- 1T-PtS₂, +2% biaxial strain in the (10-10) plane: DSH calculated lowest direct bandgap 1.531 eV
- CuGdF₆ (R3̄m), on the lattice of LaCuF6: MS-PBEl maximum site-projected spin moment 6.824 μ_B
- GaZn₃Y₄ (R3̄m), +3.6% uniaxial strain along [1-100]: r²SCAN unit-cell edge length a 5.162 Å, c lattice constant 24.61 Å, theoretical density 5.583 g/cm³, mean distance to the closest neighbouring atom 3.049 Å, minimum first-shell distance around Ga 3.074 Å, longest Ga bond length in the first coordination shell 3.172 Å
- ReMo₂WS₈, isolated sheet, -1% uniaxial strain along a shortest lattice vector: GGA-PBEsol mean density of states in a window of roughly ±0.2 eV centred on EF 0.584 states/eV per atom, total energy per atom referenced to zero strain 0.903 meV atom⁻¹, 2D uniaxial stress σ (positive in tension) -0.646 N/m
- CsPO2 (P3121): HSE formation enthalpy -1.89 eV/atom
- CdAl4SbAs3Se (Pm), +1.5% biaxial strain in the (100) plane: mBEEF directional harmonic mean hole mass ⟨1/mh*⟩⁻¹ 0.327 m₀
- Al₃CuNiPdZr₃ (P6̄), +1.5% biaxial strain in the (11-20) plane: r2SCAN+rVV10 volume 16.8 Å^3/atom
- ordered YTa₀.₅Nb₀.₅Sn (P4̄m2): HSE calculated band gap 0.00 eV
- V₂C (P3̄m1), on the lattice of Ta2C: r²SCAN mean distance to the closest neighbouring atom 2.075 Å, V-site bond length averaged over the 3 nearest neighbours 2.075 Å
- VTa₂O₆ (P4₂/mnm), +2% biaxial strain in the (001) plane: r²SCAN (remark: not the ground state) volume 11.9 Å^3/atom; vs experimental value: unstrained VTa2O6 (P42/mnm): volume 11.05 Å³/atom (diffraction)
- W₇V (P4/mmm): HSE volume 15.5 Å^3/atom
- AlCu₃Ir₄ (I4/mmm): GGA-PBEsol formation enthalpy -0.02 eV/atom
- W₇Ta (P4/mmm): GFN1-xTB (tight binding) (remark: without LO-TO splitting) highest Γ-point phonon frequency 250 cm-1
- ScNiGe (Pnma): GGA-PBE volume 15.7 Å^3/atom
- Cd₃V (Pm3̄m), -1.5% uniaxial strain along [110]: AM05 (remark: not the ground state) mean density of states in a window of roughly ±0.2 eV centred on EF 1.025 states/eV per atom, mean carrier speed at the Fermi energy 2.910 10⁵ m/s, spin polarization near the Fermi level 26.14 %, maximum site-projected spin moment 2.438 μ_B, total energy per atom referenced to zero strain 1.115 meV atom⁻¹, axial stress under uniaxial loading (tensile positive) -1.279 GPa
- W₅MoSrS₈ (P1): r²SCAN longest Sr bond length in the first coordination shell 3.195 Å